| Compound | Space group | Method | Volume [Å³/atom] | measured |
|---|---|---|---|---|
| AlCuTe₄Zn₂ | No. 121 | DFT (r2SCAN) | 28.0 | - |
| CdSnF6 | R-3 | DFT (r2SCAN) | 15.0 | volume = 15.06 Å³/atom (diffraction) |
| C₂HoNi | No. 38 | DFT (r2SCAN) | 11.9 | volume = 11.90 Å³/atom (diffraction) |
| Ho₅Se₄Zn | No. 87 | DFT (r2SCAN) | 23.6 | - |
| CoAs2O6 | P-31m | DFT (r2SCAN) | 9.9 | - |
| BeLiP | No. 129 | DFT (r2SCAN) | 13.1 | volume = 13.15 Å³/atom (diffraction) |
| Gd5Ni2Sb | I4/mcm | r²SCAN+rVV10 | 24.8 | - |
| BiIrZr | No. 216 | DFT (r2SCAN) | 22.3 | - |
| wurtz-stannite Cu₂MgSe₄Si | - | r²SCANh | 22.0 | volume = 21.98 Å³/atom (293 K, diffraction) |
| GeNiSc₂ | No. 11 | DFT (r2SCAN) | 17.8 | - |
| CaCu₂O₄Ra | No. 123 | r²SCAN+U | 13.8 | - |
| Hf2ZrN4 | Pnma | r²SCAN+rVV10 | 11.5 | - |
| barium zincate | No. 152 | HSEsol | 16.3 | volume = 17.00 Å³/atom (diffraction) |
| Al₂CaZn₁₀ | No. 69 | DFT (r2SCAN) | 15.7 | - |
| InSc₈Se₄ | No. 87 | DFT (r2SCAN) | 22.6 | - |
| silicon monosulfide | No. 62 | vdW-DF-cx | 18.4 | - |
| ErNiSn | No. 62 | DFT (r2SCAN) | 19.7 | volume = 19.88 Å³/atom (diffraction) |
| BeS₅Zn₄ | No. 82 | DFT (r2SCAN) | 18.4 | - |
| Cu4Au3Al | P4/mmm | DFT (r2SCAN) | 14.2 | - |
| FGeNd | No. 63 | DFT (r2SCAN) | 18.7 | - |
| Ca₄GaSn₃ | No. 25 | r²SCAN+rVV10 | 29.0 | - |
| Zn8Se7S | F-43m | hybrid DFT (HSE06) | 22.7 | - |
| CuZn2InS4 | I-4 | DFT (r2SCAN) | 20.4 | - |
| La₂O₇Pb₄ | No. 2 | hybrid DFT (HSE06) | 21.1 | volume = 19.57 Å³/atom (293 K, diffraction) |